Ir$_2$RhAl$_3$ (space group Cmmm), ε$_{biax}$ = -2% in the (001) plane
functional: MACE-MPA-0 (machine-learned potential)
volume: 13.4 Å³/atom

TaV2SiC4 (space group P3m1)
functional: DFT-LDA
remark: doubtful: it includes the strain energy of another functional's geometry
formation energy from the elements: 0.11 eV/atom

ordered TcAs$_{1.5}$P$_{2.5}$ (space group P1)
functional: DFT (PBEsol)
formation energy from the elements: -0.30 eV/atom

CuSiSbS (space group R3m)
functional: r2SCAN meta-GGA
remark: doubtful: two programs disagree under PBEsol
lattice thermal conductivity at room temperature, averaged over x, y and z: 10.05 W/(m K)
lattice thermal conductivity perpendicular to the c axis at room temperature: 10.73 W/(m K)
orientation-averaged phonon thermal conductivity at room temperature for isotopically pure material: 10.21 W/(m K)

Mn$_2$C (space group I4/mcm)
functional: mBEEF
magnetization M: 1.38 μ_B/atom

ordered ZnS$_{0.5}$Se$_{0.25}$Te$_{0.25}$ (space group I$\bar{4}$)
functional: DFT-LDA
C$_{13}$: 59.99 GPa
C$_{33}$: 100.1 GPa
C$_{44}$: 45.10 GPa
Voigt-Reuss-Hill Poisson ratio ν$_{VRH}$: 0.306
speed of sound (longitudinal, polycrystalline): 4.756 km/s
polycrystalline shear wave velocity: 2.513 km/s

ordered Y$_3$Zn$_2$Al$_{0.5}$Ga$_{0.5}$ (space group C2/m)
functional: PET-OMAD-S (machine-learned potential)
volume: 22.0 Å³/atom

Cd$_5$PbSSe$_5$ (space group R3)
functional: DFT (PBEsol)
incompressibility: 48 GPa

Ta$_3$V$_2$ (space group I4/mmm)
functional: SCAN
density of electronic states g(E) within roughly 0.2 eV on either side of the Fermi level: 1.591 states/eV per atom

2H-NiBaO3 (space group P63/mmc), -0.75% biaxial strain in the (10-10) plane
functional: DFT (PBEsol)
remark: without LO-TO splitting
ω$_{max}$(Γ): 651 cm⁻¹

ordered Sn$_{0.5}$Ge$_{0.25}$Si$_{0.25}$ (space group Pmm2), ε$_{biax}$ = +1.5% in the (001) plane
functional: r2SCAN+D3(BJ)
density of electronic states g(E) within roughly 0.2 eV on either side of the Fermi level: 0.037 states/eV per atom
strain-induced change in total energy: 3.812 meV/atom
average of the two in-plane principal stresses (tension taken as positive): 1.434 GPa

InAl3P4 (space group Cm)
functional: GAM
formation energy from the elements: -0.01 eV/atom

MgZnSeTe (space group R3m)
functional: BEEF-vdW
volume: 28.9 Å³/atom

Sr$_2$AlNbO$_6$ (space group Fm$\bar{3}$m), uniaxial [110] strain of +0.8%
functional: DFT (PBEsol)
volume: 11.8 Å³/atom

Au$_3$VSe$_4$ (space group P$\bar{4}$3m), (110) in-plane biaxial strain of +1.5%, no out-of-plane cell relaxation
functional: DSH
computed E$_g$^dir: 1.879 eV

BaP2O6 (space group P-31m)
functional: PET-MAD-S 1.6 (machine-learned potential)
remark: without LO-TO splitting
ω$_{max}$(Γ): 922 cm⁻¹

NaTlCu2Te2 (space group P-3m1)
functional: DFT (PBEsol)
remark: doubtful
direction-averaged optical dielectric constant: 12.50
lattice thermal conductivity at room temperature, averaged over x, y and z: 0.868 W/(m K)
lattice thermal conductivity perpendicular to the c axis at room temperature: 1.169 W/(m K)
lattice thermal conductivity parallel to c (300 K): 0.266 W/(m K)
orientation-averaged phonon thermal conductivity at room temperature for isotopically pure material: 0.872 W/(m K)
zero-frequency electronic refractive index (directional average): 3.536

MnP-type ZrTe
functional: SevenNet-l3i5 (machine-learned potential)
formation energy from the elements: -0.88 eV/atom

KBrCl2 (space group R-3m), on the lattice of RbBrCl2
functional: PET-MAD-S 1.6 (machine-learned potential)
remark: without LO-TO splitting
ω$_{max}$(Γ): 260 cm⁻¹

Mo$_3$Ru$_2$Cu$_3$ (space group P$\bar{4}$m2)
functional: PET-OMat-S (machine-learned potential)
C$_{44}$: 93.58 GPa
Voigt-Reuss-Hill Poisson ratio ν$_{VRH}$: 0.397

TeS$_2$ (space group R$\bar{3}$m), (0001) in-plane biaxial strain of -3%, no out-of-plane cell relaxation
functional: DFT-LDA
lowest optical phonon frequency at Γ (imaginary shown as negative): 134.3 cm⁻¹

CrFe2Si (space group I4/mmm)
functional: DFT (PBEsol)
magnetization M: 0.50 μ_B/atom
expt.: CrFe2Si (Fm-3m): saturation moment per atom = 0.5125 μB (polycrystal, 5 K, saturation magnetisation)

Pt6SiGe (space group I-42m)
functional: MACE-MPA-0 (machine-learned potential)
lowest optical phonon frequency at Γ (imaginary shown as negative): -53.37 cm⁻¹

La2GaGe (space group Fm-3m)
functional: DFT-LDA
formation energy from the elements: -0.62 eV/atom